## Cu2Sn3, (0001) film, about 8 Å thick, with Au for the outermost Cu
GGA-PBEsol results
WF: 4.37 eV

## In4AsSb3 (I-42m), V_{As}×, 32-atom supercell, referenced to the pure elements
SevenNet-l3i5 (machine-learned potential) results
defect formation energy: 1.92 eV

## CaIrInGa2Al (Pmma), Zr substituting for Ca, 1 in 4
r²SCAN results
density of states within about 0.4 eV of the Fermi energy: 0.204 states/eV per atom

## Lu2O2S (P-3m1), N substituting for O, 1 in 12
r²SCAN results
theoretical maximum gap around the Fermi energy: 2.621 eV
theoretical ε(lowest unoccupied) − ε(highest occupied): 0.576 eV
measured: undoped Lu2O2S (P-3m1): band gap = 4.48 eV (powder, diffuse reflectance)

## Hf2RuRh (P4/mmm), (110) face, 4.5 Å thin film
GGA-PBEsol results
WF: 4.11 eV

## MnMoP2 (P63/mmc), neutral Mo vacancy, 32-atom cell
GGA-PBEsol results
mean outward relaxation of the nearest neighbours around the defect: -0.097 Å
largest displacement of a host atom: 0.221 Å

## TiTaRuCo (Pmmm)
WC results
density of states within about 0.4 eV of the Fermi energy: 0.831 states/eV per atom
spin polarization near EF: 13.30 %
largest on-site spin moment: 1.268 μB

## Cs3KS2 (P-4m2)
MS0 results
theoretical maximum gap around the Fermi energy: 2.444 eV
theoretical ε(lowest unoccupied) − ε(highest occupied): 2.444 eV